First-principles data

When YBiTe3 [R3m] is calculated with r²SCAN+rVV10, the lattice contribution to the thermal conductivity along a at room temperature (Boltzmann transport, r2SCAN functional) is 2.87 W/m-K, the κ<sub>ph</sub>(300 K) parallel to b from the Peierls–Boltzmann equation at the r²SCAN level is 2.87 W/m-K, the κ<sub>L</sub> along c at room temperature (r2SCAN-BTE) is 0.94 W/m-K, the phonon mean free path at 50% cumulative lattice thermal conductivity at room temperature (BTE, r2SCAN) is 36.1 nm, the isotope-pure κ<sub>ph</sub> at room temperature, averaged over directions (BTE, r2SCAN) is 2.24 W/m-K and the four-phonon scattering fraction for heat-carrying modes at room temperature from the Boltzmann transport equation with r2SCAN is 6.9 %.

When stannite Cu<sub>2</sub>GeHgTe<sub>4</sub> is calculated with r2SCAN meta-GGA (remark: without scattering by electrons), the lattice contribution to the thermal conductivity along a at room temperature (Boltzmann transport, r2SCAN functional) is 2.82 W/m-K, the κ<sub>ph</sub>(300 K) parallel to b from the Peierls–Boltzmann equation at the r²SCAN level is 2.82 W/m-K, the κ<sub>L</sub> along c at room temperature (r2SCAN-BTE) is 2.22 W/m-K, the isotope-pure κ<sub>ph</sub> at room temperature, averaged over directions (BTE, r2SCAN) is 2.64 W/m-K and the κ<sub>L</sub> along the highest-κ direction at room temperature (r2SCAN, BTE) is 2.82 W/m-K.

When Bi<sub>2</sub>SSe<sub>2</sub> [R-3m, rhombohedral] is calculated with r²SCAN+D4, the lattice contribution to the thermal conductivity along a at room temperature (Boltzmann transport, r2SCAN functional) is 2.94 W/m-K, the κ<sub>ph</sub>(300 K) parallel to b from the Peierls–Boltzmann equation at the r²SCAN level is 2.94 W/m-K, the κ<sub>L</sub> along c at room temperature (r2SCAN-BTE) is 0.88 W/m-K, the four-phonon scattering fraction for heat-carrying modes at room temperature from the Boltzmann transport equation with r2SCAN is 8.0 %, the phonon mean free path at 50% cumulative lattice thermal conductivity at room temperature (BTE, r2SCAN) is 38.3 nm and the isotope-pure κ<sub>ph</sub> at room temperature, averaged over directions (BTE, r2SCAN) is 2.26 W/m-K.

When AsErOZn [P4/nmm, tetragonal] is calculated with r²SCAN+rVV10, the lattice contribution to the thermal conductivity along a at room temperature (Boltzmann transport, r2SCAN functional) is 7.61 W/m-K, the κ<sub>ph</sub>(300 K) parallel to b from the Peierls–Boltzmann equation at the r²SCAN level is 7.61 W/m-K, the κ<sub>L</sub> along c at room temperature (r2SCAN-BTE) is 3.02 W/m-K, the phonon mean free path at 50% cumulative lattice thermal conductivity at room temperature (BTE, r2SCAN) is 19.9 nm, the isotope-pure κ<sub>ph</sub> at room temperature, averaged over directions (BTE, r2SCAN) is 6.13 W/m-K and the four-phonon scattering fraction for heat-carrying modes at room temperature from the Boltzmann transport equation with r2SCAN is 7.9 %.

We ran r2SCAN meta-GGA on Ca2HfO4 [Pbam] and found that its lattice contribution to the thermal conductivity along a at room temperature (Boltzmann transport, r2SCAN functional) is 6.66 W/m-K, its κ<sub>ph</sub>(300 K) parallel to b from the Peierls–Boltzmann equation at the r²SCAN level is 6.10 W/m-K, its κ<sub>L</sub> along c at room temperature (r2SCAN-BTE) is 14.84 W/m-K, its phonon mean free path at 50% cumulative lattice thermal conductivity at room temperature (BTE, r2SCAN) is 25.8 nm, its isotope-pure κ<sub>ph</sub> at room temperature, averaged over directions (BTE, r2SCAN) is 9.28 W/m-K and its four-phonon scattering fraction for heat-carrying modes at room temperature from the Boltzmann transport equation with r2SCAN is 5.5 %.

We ran r2SCAN meta-GGA on scheelite scandium vanadate and found that its lattice contribution to the thermal conductivity along a at room temperature (Boltzmann transport, r2SCAN functional) is 6.11 W/m-K, its κ<sub>ph</sub>(300 K) parallel to b from the Peierls–Boltzmann equation at the r²SCAN level is 6.11 W/m-K, its κ<sub>L</sub> along c at room temperature (r2SCAN-BTE) is 4.17 W/m-K, its phonon mean free path at 50% cumulative lattice thermal conductivity at room temperature (BTE, r2SCAN) is 7.6 nm, its isotope-pure κ<sub>ph</sub> at room temperature, averaged over directions (BTE, r2SCAN) is 5.47 W/m-K and its four-phonon scattering fraction for heat-carrying modes at room temperature from the Boltzmann transport equation with r2SCAN is 4.0 %.

We ran r2SCAN meta-GGA on Ba2La2O5 [Pnma] and found that its lattice contribution to the thermal conductivity along a at room temperature (Boltzmann transport, r2SCAN functional) is 1.19 W/m-K, its κ<sub>ph</sub>(300 K) parallel to b from the Peierls–Boltzmann equation at the r²SCAN level is 1.10 W/m-K, its κ<sub>L</sub> along c at room temperature (r2SCAN-BTE) is 1.23 W/m-K, its phonon mean free path at 50% cumulative lattice thermal conductivity at room temperature (BTE, r2SCAN) is 6.8 nm, its isotope-pure κ<sub>ph</sub> at room temperature, averaged over directions (BTE, r2SCAN) is 1.18 W/m-K and its four-phonon scattering fraction for heat-carrying modes at room temperature from the Boltzmann transport equation with r2SCAN is 13.7 %.

We ran r2SCAN meta-GGA on MgGaO(BO3) [Pnma] and found that its lattice contribution to the thermal conductivity along a at room temperature (Boltzmann transport, r2SCAN functional) is 6.31 W/m-K, its κ<sub>ph</sub>(300 K) parallel to b from the Peierls–Boltzmann equation at the r²SCAN level is 10.36 W/m-K, its κ<sub>L</sub> along c at room temperature (r2SCAN-BTE) is 7.26 W/m-K, its phonon mean free path at 50% cumulative lattice thermal conductivity at room temperature (BTE, r2SCAN) is 33.7 nm, its isotope-pure κ<sub>ph</sub> at room temperature, averaged over directions (BTE, r2SCAN) is 8.14 W/m-K and its four-phonon scattering fraction for heat-carrying modes at room temperature from the Boltzmann transport equation with r2SCAN is 6.5 %.

When In<sub>2</sub>O<sub>6</sub>SnZn [R3, rhombohedral] is calculated with r2SCAN meta-GGA, the lattice contribution to the thermal conductivity along a at room temperature (Boltzmann transport, r2SCAN functional) is 7.10 W/m-K, the κ<sub>ph</sub>(300 K) parallel to b from the Peierls–Boltzmann equation at the r²SCAN level is 7.10 W/m-K, the κ<sub>L</sub> along c at room temperature (r2SCAN-BTE) is 6.77 W/m-K, the phonon mean free path at 50% cumulative lattice thermal conductivity at room temperature (BTE, r2SCAN) is 58.3 nm, the isotope-pure κ<sub>ph</sub> at room temperature, averaged over directions (BTE, r2SCAN) is 7.04 W/m-K and the four-phonon scattering fraction for heat-carrying modes at room temperature from the Boltzmann transport equation with r2SCAN is 8.2 %.

We ran r2SCAN meta-GGA on tetragonal strontium molybdate and found that its lattice contribution to the thermal conductivity along a at room temperature (Boltzmann transport, r2SCAN functional) is 3.89 W/m-K, its κ<sub>ph</sub>(300 K) parallel to b from the Peierls–Boltzmann equation at the r²SCAN level is 3.89 W/m-K, its κ<sub>L</sub> along c at room temperature (r2SCAN-BTE) is 3.32 W/m-K, its phonon mean free path at 50% cumulative lattice thermal conductivity at room temperature (BTE, r2SCAN) is 16.6 nm, its isotope-pure κ<sub>ph</sub> at room temperature, averaged over directions (BTE, r2SCAN) is 3.75 W/m-K and its four-phonon scattering fraction for heat-carrying modes at room temperature from the Boltzmann transport equation with r2SCAN is 7.7 %. In experiments on SrMoO4 (I41/a), the thermal conductivity is 4.2 W/(m K) (in the basal plane, 300 K) and the thermal conductivity is 0.041 W/(cm K), or 4.1 W/(m K) (scheelite, single crystal, along c).

When HfSSe [P3m1, trigonal] is calculated with r²SCAN+rVV10, the lattice contribution to the thermal conductivity along a at room temperature (Boltzmann transport, r2SCAN functional) is 14.42 W/m-K, the κ<sub>ph</sub>(300 K) parallel to b from the Peierls–Boltzmann equation at the r²SCAN level is 14.42 W/m-K, the κ<sub>L</sub> along c at room temperature (r2SCAN-BTE) is 2.36 W/m-K, the phonon mean free path at 50% cumulative lattice thermal conductivity at room temperature (BTE, r2SCAN) is 71.3 nm, the isotope-pure κ<sub>ph</sub> at room temperature, averaged over directions (BTE, r2SCAN) is 10.48 W/m-K and the four-phonon scattering fraction for heat-carrying modes at room temperature from the Boltzmann transport equation with r2SCAN is 7.0 %.

When Zr2TiO6 [P42/mnm] is calculated with r2SCAN meta-GGA, the lattice contribution to the thermal conductivity along a at room temperature (Boltzmann transport, r2SCAN functional) is 4.41 W/m-K, the κ<sub>ph</sub>(300 K) parallel to b from the Peierls–Boltzmann equation at the r²SCAN level is 4.41 W/m-K, the κ<sub>L</sub> along c at room temperature (r2SCAN-BTE) is 5.13 W/m-K, the phonon mean free path at 50% cumulative lattice thermal conductivity at room temperature (BTE, r2SCAN) is 5.7 nm, the isotope-pure κ<sub>ph</sub> at room temperature, averaged over directions (BTE, r2SCAN) is 4.71 W/m-K and the four-phonon scattering fraction for heat-carrying modes at room temperature from the Boltzmann transport equation with r2SCAN is 16.5 %.

When α-zirconium(IV) sulfate is calculated with r2SCAN meta-GGA, the lattice contribution to the thermal conductivity along a at room temperature (Boltzmann transport, r2SCAN functional) is 1.26 W/m-K, the κ<sub>ph</sub>(300 K) parallel to b from the Peierls–Boltzmann equation at the r²SCAN level is 1.49 W/m-K, the κ<sub>L</sub> along c at room temperature (r2SCAN-BTE) is 1.21 W/m-K, the phonon mean free path at 50% cumulative lattice thermal conductivity at room temperature (BTE, r2SCAN) is 2.4 nm, the isotope-pure κ<sub>ph</sub> at room temperature, averaged over directions (BTE, r2SCAN) is 1.33 W/m-K and the four-phonon scattering fraction for heat-carrying modes at room temperature from the Boltzmann transport equation with r2SCAN is 28.5 %.

When Ag2InGaTe4 [I-4] is calculated with r2SCAN meta-GGA, the lattice contribution to the thermal conductivity along a at room temperature (Boltzmann transport, r2SCAN functional) is 1.72 W/m-K, the κ<sub>ph</sub>(300 K) parallel to b from the Peierls–Boltzmann equation at the r²SCAN level is 1.72 W/m-K, the κ<sub>L</sub> along c at room temperature (r2SCAN-BTE) is 1.67 W/m-K, the phonon mean free path at 50% cumulative lattice thermal conductivity at room temperature (BTE, r2SCAN) is 112.3 nm, the isotope-pure κ<sub>ph</sub> at room temperature, averaged over directions (BTE, r2SCAN) is 1.71 W/m-K and the four-phonon scattering fraction for heat-carrying modes at room temperature from the Boltzmann transport equation with r2SCAN is 24.0 %.

We ran r²SCAN+rVV10 on GaLa<sub>2</sub>Te [Cmcm, orthorhombic] (remark: without scattering by electrons or spins; metallic, and in good metals electrons carry most of the heat; the lattice part leaves out scattering by electrons, so may be too high) and found that its lattice contribution to the thermal conductivity along a at room temperature (Boltzmann transport, r2SCAN functional) is 6.52 W/m-K, its κ<sub>ph</sub>(300 K) parallel to b from the Peierls–Boltzmann equation at the r²SCAN level is 2.26 W/m-K, its κ<sub>L</sub> along c at room temperature (r2SCAN-BTE) is 6.20 W/m-K, its isotope-pure κ<sub>ph</sub> at room temperature, averaged over directions (BTE, r2SCAN) is 5.04 W/m-K and its κ<sub>L</sub> along the highest-κ direction at room temperature (r2SCAN, BTE) is 6.52 W/m-K.

When orthorhombic lithium thiogallate is calculated with r2SCAN meta-GGA, the lattice contribution to the thermal conductivity along a at room temperature (Boltzmann transport, r2SCAN functional) is 11.68 W/m-K, the κ<sub>ph</sub>(300 K) parallel to b from the Peierls–Boltzmann equation at the r²SCAN level is 10.71 W/m-K, the κ<sub>L</sub> along c at room temperature (r2SCAN-BTE) is 13.49 W/m-K, the phonon mean free path at 50% cumulative lattice thermal conductivity at room temperature (BTE, r2SCAN) is 99.6 nm, the isotope-pure κ<sub>ph</sub> at room temperature, averaged over directions (BTE, r2SCAN) is 12.23 W/m-K and the four-phonon scattering fraction for heat-carrying modes at room temperature from the Boltzmann transport equation with r2SCAN is 10.6 %. When LiGaS2 (Pna21) is measured, the thermal conductivity is 8.44 W/(m K) (along a, 296.5 K, laser flash) and the thermal conductivity is 10.06 W/(m K) (along c, 296.6 K, laser flash).

When orthorhombic beryllium silicon nitride is calculated with r2SCAN meta-GGA, the lattice contribution to the thermal conductivity along a at room temperature (Boltzmann transport, r2SCAN functional) is 146.84 W/m-K, the κ<sub>ph</sub>(300 K) parallel to b from the Peierls–Boltzmann equation at the r²SCAN level is 140.96 W/m-K, the κ<sub>L</sub> along c at room temperature (r2SCAN-BTE) is 145.78 W/m-K, the phonon mean free path at 50% cumulative lattice thermal conductivity at room temperature (BTE, r2SCAN) is 192.4 nm, the isotope-pure κ<sub>ph</sub> at room temperature, averaged over directions (BTE, r2SCAN) is 149.89 W/m-K and the four-phonon scattering fraction for heat-carrying modes at room temperature from the Boltzmann transport equation with r2SCAN is 1.8 %.

We ran r2SCAN meta-GGA on wolframite-type indium tantalate and found that its lattice contribution to the thermal conductivity along a at room temperature (Boltzmann transport, r2SCAN functional) is 12.70 W/m-K, its κ<sub>ph</sub>(300 K) parallel to b from the Peierls–Boltzmann equation at the r²SCAN level is 9.53 W/m-K, its κ<sub>L</sub> along c at room temperature (r2SCAN-BTE) is 16.01 W/m-K, its phonon mean free path at 50% cumulative lattice thermal conductivity at room temperature (BTE, r2SCAN) is 48.8 nm, its isotope-pure κ<sub>ph</sub> at room temperature, averaged over directions (BTE, r2SCAN) is 12.76 W/m-K and its four-phonon scattering fraction for heat-carrying modes at room temperature from the Boltzmann transport equation with r2SCAN is 3.7 %.

When Sn3Te4 [R-3m] is calculated with r²SCAN+rVV10 (remark: without scattering by electrons; metallic, and in good metals electrons carry most of the heat; the lattice part leaves out scattering by electrons, so may be too high), the lattice contribution to the thermal conductivity along a at room temperature (Boltzmann transport, r2SCAN functional) is 2.18 W/m-K, the κ<sub>ph</sub>(300 K) parallel to b from the Peierls–Boltzmann equation at the r²SCAN level is 2.18 W/m-K, the κ<sub>L</sub> along c at room temperature (r2SCAN-BTE) is 0.51 W/m-K, the isotope-pure κ<sub>ph</sub> at room temperature, averaged over directions (BTE, r2SCAN) is 1.64 W/m-K and the vdW-corrected r2SCAN phonon thermal conductivity κ<sub>ph</sub> in the direction of best heat conduction at room temperature is 2.2 W/m-K.

When SrY2O4 [Pnma] is calculated with r2SCAN meta-GGA, the lattice contribution to the thermal conductivity along a at room temperature (Boltzmann transport, r2SCAN functional) is 3.11 W/m-K, the κ<sub>ph</sub>(300 K) parallel to b from the Peierls–Boltzmann equation at the r²SCAN level is 7.13 W/m-K, the κ<sub>L</sub> along c at room temperature (r2SCAN-BTE) is 2.87 W/m-K, the phonon mean free path at 50% cumulative lattice thermal conductivity at room temperature (BTE, r2SCAN) is 20.1 nm, the isotope-pure κ<sub>ph</sub> at room temperature, averaged over directions (BTE, r2SCAN) is 4.38 W/m-K and the four-phonon scattering fraction for heat-carrying modes at room temperature from the Boltzmann transport equation with r2SCAN is 11.5 %. Measurements on it find a thermal conductivity of 7.6 W/(m K) (polycrystal, 300 K, 98.8% dense, laser flash) and a thermal conductivity of 7.6 W/(m K) (polycrystal, 99% dense, 300 K, laser flash with DSC heat capacity).

We ran r²SCAN+rVV10 on ordered Mg<sub>0.25</sub>Hg<sub>0.5</sub>Zn<sub>0.25</sub>Te [I-4, tetragonal] and found that its lattice contribution to the thermal conductivity along a at room temperature (Boltzmann transport, r2SCAN functional) is 0.85 W/m-K, its κ<sub>ph</sub>(300 K) parallel to b from the Peierls–Boltzmann equation at the r²SCAN level is 0.85 W/m-K, its κ<sub>L</sub> along c at room temperature (r2SCAN-BTE) is 0.82 W/m-K, its phonon mean free path at 50% cumulative lattice thermal conductivity at room temperature (BTE, r2SCAN) is 50.5 nm, its isotope-pure κ<sub>ph</sub> at room temperature, averaged over directions (BTE, r2SCAN) is 0.85 W/m-K and its four-phonon scattering fraction for heat-carrying modes at room temperature from the Boltzmann transport equation with r2SCAN is 33.0 %.

When O<sub>4</sub>PtV [I4<sub>1</sub>md, tetragonal] is calculated with r2SCAN meta-GGA (remark: without scattering by spins), the lattice contribution to the thermal conductivity along a at room temperature (Boltzmann transport, r2SCAN functional) is 19.24 W/m-K, the κ<sub>ph</sub>(300 K) parallel to b from the Peierls–Boltzmann equation at the r²SCAN level is 19.24 W/m-K, the κ<sub>L</sub> along c at room temperature (r2SCAN-BTE) is 30.14 W/m-K, the isotope-pure κ<sub>ph</sub> at room temperature, averaged over directions (BTE, r2SCAN) is 22.94 W/m-K and the κ<sub>L</sub> along the highest-κ direction at room temperature (r2SCAN, BTE) is 30.14 W/m-K.

We ran r2SCAN meta-GGA on HgLi<sub>2</sub>SiTe<sub>4</sub> [I-42m, tetragonal] and found that its lattice contribution to the thermal conductivity along a at room temperature (Boltzmann transport, r2SCAN functional) is 1.71 W/m-K, its κ<sub>ph</sub>(300 K) parallel to b from the Peierls–Boltzmann equation at the r²SCAN level is 1.71 W/m-K, its κ<sub>L</sub> along c at room temperature (r2SCAN-BTE) is 1.20 W/m-K, its phonon mean free path at 50% cumulative lattice thermal conductivity at room temperature (BTE, r2SCAN) is 36.6 nm, its isotope-pure κ<sub>ph</sub> at room temperature, averaged over directions (BTE, r2SCAN) is 1.56 W/m-K and its four-phonon scattering fraction for heat-carrying modes at room temperature from the Boltzmann transport equation with r2SCAN is 21.9 %.

We ran r2SCAN meta-GGA on AsAuNa<sub>2</sub> [Cmcm, orthorhombic] and found that its lattice contribution to the thermal conductivity along a at room temperature (Boltzmann transport, r2SCAN functional) is 1.09 W/m-K, its κ<sub>ph</sub>(300 K) parallel to b from the Peierls–Boltzmann equation at the r²SCAN level is 1.14 W/m-K, its κ<sub>L</sub> along c at room temperature (r2SCAN-BTE) is 1.46 W/m-K, its phonon mean free path at 50% cumulative lattice thermal conductivity at room temperature (BTE, r2SCAN) is 11.0 nm, its isotope-pure κ<sub>ph</sub> at room temperature, averaged over directions (BTE, r2SCAN) is 1.23 W/m-K and its four-phonon scattering fraction for heat-carrying modes at room temperature from the Boltzmann transport equation with r2SCAN is 15.4 %.